How well do first-principles methods describe AgSbS2 (C2)?

Volume
- expt.: 23.04 Å³/atom (diffraction)
- calculated, rev-vdW-DF2: 21.74 Å³/atom